Simulation summary

Heusler ErPd2In, neutral In_{Pd} defect, supercell size: 32 atoms by DFT (PBEsol) -> maximum site-projected spin moment 2.610 μ_B
glaserite-type Rb3NaRu2O8 by TASK -> maximum site-projected spin moment 1.134 μ_B
NaSrRu2O6 [Pmc21], neutral Na vacancy, 40-atom cell by DFT (r2SCAN) -> maximum site-projected spin moment 1.464 μ_B
CaTi2O4-type magnesium chromite by MS-B86bl (remark: not the ground state) -> maximum site-projected spin moment 2.853 μ_B; vs experimental value: MgCr2O4 (phase not stated): ordered moment = 2.63 μB (for Cr, 4.2 K)
trigonal TlNiGaF6 [P312, #149] by BEEF-vdW -> maximum site-projected spin moment 1.695 μ_B
cubic Ba2YOsO6 [Fm-3m, #225], Hf_{Y} defect, 1-in-4 replacement by DFT (r2SCAN) (remark: not the ground state; doubtful: differences from other cells or methods may come from unequal k-meshes, smearings or other settings) -> maximum site-projected spin moment 1.355 μ_B
CaGe2O5 [P-1], C substituting for O (site 4 of 5), 5% C by hybrid DFT (HSE06) (remark: doubtful: two programs disagree under PBEsol) -> maximum site-projected spin moment 1.056 μ_B
cubic Rb3CrH6 [Fm-3m, #225], (110) slab, 9.3 Å slab by DFT (r2SCAN) -> maximum site-projected spin moment 2.358 μ_B
H2MnAsO5 [C2/c] by vdW-DF2 (remark: not the ground state) -> maximum site-projected spin moment 3.563 μ_B
monoclinic RuInI6 [C2, #5], two-dimensional structure, number of layers: 1 by r²SCAN+D3(BJ) -> maximum site-projected spin moment 0.768 μ_B
TaMnFeSn [F-43m], (110) surface, 12.9 Å film by MS1 -> maximum site-projected spin moment 3.631 μ_B
LaNi2O4 [C2/c] by N12 -> maximum site-projected spin moment 0.400 μ_B
cubic nickel(II) orthosilicate [Fd-3m, #227] by vdW-DF -> maximum site-projected spin moment 1.570 μ_B; vs experimental value: Ni2SiO4 (Pnma): ordered moment = 2.08 μB (for Ni, 2 K, neutron powder diffraction)
trigonal cobalt(II) antimonate [P-31m, #162] by HLE16 (remark: not the ground state) -> maximum site-projected spin moment 2.662 μ_B; vs experimental value: CoSb2O6 (P42/mnm): ordered moment = 3.3 μB (for Co, give or take 0.2, extrapolated to 0 K, by neutron diffraction)
cubic Mn7Fe [Fm-3m, #225], vanadium substituting for Mn (next to 12 Mn), 1-in-28 replacement by DFT (PBEsol) (remark: doubtful) -> maximum site-projected spin moment 1.229 μ_B
MnHfAs2O8 [I-4m2] by mBEEF (remark: not the ground state) -> maximum site-projected spin moment 4.622 μ_B
trigonal Eu2H3Br [P-3m1, #164] by DFT (r2SCAN) -> maximum site-projected spin moment 6.568 μ_B
orthorhombic MgVO3 [Cmcm, #63] by DFT (r2SCAN) -> maximum site-projected spin moment 0.789 μ_B
orthorhombic chromium antimony trisulfide [Pnma, #62] by DFT (LDA) -> maximum site-projected spin moment 3.228 μ_B; vs experimental value: ordered moment = 2.37 μB (for Cr, neutron powder diffraction)
tetragonal Fe9Se2S6 [I4/mmm, #139] by hybrid DFT (HSE06) (remark: doubtful) -> maximum site-projected spin moment 3.117 μ_B
In3GaAl3P7 [Cm], neutral In vacancy (site 1 of 3), 42-atom cell by r²SCAN+D3(BJ) -> maximum site-projected spin moment 0.445 μ_B
thortveitite-type scandium pyrosilicate, Re_{Sc} defect, 1-in-8 replacement by hybrid DFT (HSE06) (remark: doubtful: two programs disagree under PBEsol) -> maximum site-projected spin moment 1.271 μ_B
trigonal BaOsCoO6 [P312, #149] by hybrid DFT (HSE06) -> maximum site-projected spin moment 0.523 μ_B
Cd18SnSe17 [R3m] by r²SCAN+D3(BJ)-ATM -> maximum site-projected spin moment 0.501 μ_B